Simulation summary

PBE+D3(BJ)+U gives ZnCdSSe (I2₁2₁2₁) (remark: doubtful: it includes the strain energy of another functional's geometry) an energy of mixing ΔE_mix (reference states: Cd₂SSe and Zn₂SSe, both in space group P4̄m2) of 4.252 meV per atom.

MACE-MPA-0 (machine-learned potential) predicts that Fe₆Ni₂As₃P (Pm) has an average volume per atom of 12.2 Å³ per atom.

PBE gives As on the Ge site (site 8 of 8) in SnSi₇Ge₈ (P1) (1/16 substitution) (remark: doubtful) a substitution energy E_sub of 0.48 eV.

vdW-DF-cx predicts that Ga₃AsSbP (Cm) (remark: doubtful: it includes the strain energy of another functional's geometry) has an energy of mixing ΔE_mix (reference states: Ga₃AsSb₂ and Ga₃AsP₂, both in space group Cmc21) of 22.27 meV per atom.

r²SCAN predicts that the (001) face of orthorhombic barium iodide (Pnma) (slab thickness = 21.1 Å) has an IP of 5.82 eV.

HSE06@PBE gives the (001) face of gamma-lithium aluminum oxide (slab thickness = 7.9 Å) a CBM depth below vacuum of 2.23 eV.

PBE gives In₂AsSb (Pmn2₁) an average volume per atom of 32.6 Å³ per atom.

r²SCAN gives a neutral Ni monovacancy (site 1 of 3) in Fe₃CoNi₈ (Cmmm) (24 atoms/cell) a DOS near E_F (about ±0.4 eV) of 0.564 states/eV per atom, a spin polarisation of the electronic states near the Fermi level of -49.85 %, a total spin magnetic moment of the cell of 32.28 Bohr magnetons and a largest local spin magnetic moment μ_spin of 3.187 Bohr magnetons.

PBE predicts that P on the N site (site 5 of 6) in GaAl₂N₃ (P3m1) (1/24 substitution) has a calculated largest E_g near the Fermi energy of 1.681 eV and a calculated HOMO-LUMO energy gap ΔE_HL of 1.681 eV. In experiments on GaAl2N3 (alloy, P63mc), the band gap is 4.87 eV (film, optical transmittance and reflectance).

PBE predicts that a neutral Co-on-Ni antisite in CoNiSi4 (P4/mmm) (24-atom cell) has a DOS near E_F (about ±0.4 eV) of 0.222 states/eV per atom.

PBE predicts that WC-type NbN (P-6m2) has an average volume per atom of 10.9 Å³ per atom. Measurements on it find a volume of 10.44 Å³/atom (diffraction).

PBEsol predicts that the (100) face of TaNbAsP (Imm2) (slab thickness = 10.1 Å) has a calculated VBM–CBM gap of 0.00 eV.

PET-MAD-S 1.6 (machine-learned potential) gives cubic cadmium selenide (F4̄3m) an average volume per atom of 28.9 Å³ per atom. When CdSe (P63mc) is measured, the volume is 28.05 Å³/atom (diffraction).

LDA gives Hf4C3 (Fmmm) a DOS near E_F (about ±0.4 eV) of 0.353 states/eV per atom.

r²SCAN gives a sheet of SiC (P-6m2) (2 layers) (remark: doubtful) a CBM depth below vacuum of 2.55 eV. In the lab, SiC (4H, P63mc) shows an electron affinity of 3.7 eV.

PBE+D3(BJ) predicts that ZrHfS₂Se₂ (P3̄m1) has a calculated HOMO-LUMO energy gap ΔE_HL of 0.113 eV.

HSE06 predicts that the (112̄0) face of NaLi₅P₂ (P3m1) (slab thickness = 8.6 Å) has a calculated VBM–CBM gap of 1.67 eV.

PBE predicts that Se on the S site (site 2 of 3) in Li₂CdSnS₄ (Pmn2₁) (1/16 substitution) has a substitution energy E_sub of 0.19 eV.

PBE gives InGaAlN₃ (P3m1) (at a (0001) biaxial strain of -1.5%, indices referred to the ordered structure's axes) an a-axis lattice constant of 3.242 Å and a lattice parameter c of 8.216 Å.

PBEsol gives Fe on the Cr site in WCr₂P₃ (P6̄m2) (1/8 substitution) (remark: doubtful) a total spin magnetic moment of the cell of 2.06 Bohr magnetons.

PBE predicts that Zr on the Nb site in NbVN₂ (P6̄m2) (11.1% Zr-doped) has an a-axis lattice constant of 2.875 Å, a lattice parameter c of 5.540 Å, an average bond length at the dopant site (6 nearest neighbors) of 2.256 Å and a per-atom volume change ΔV/V_0 of 0.779 %.

WC predicts that the (112̄0) face of Ga₂AlP₃ (P3m1) (slab thickness = 5.8 Å) has an IP of 5.41 eV.

SevenNet-l3i5 (machine-learned potential) gives FeNiB₂ (Pmn2₁) (remark: doubtful: it relaxed to a cell whose proportions differ from the given one's by over 8%) an average volume per atom of 8.1 Å³ per atom.

r2SCAN+rVV10 gives the (100) face of orthorhombic silver indium sulfide (slab thickness = 10.5 Å) an IP of 5.93 eV.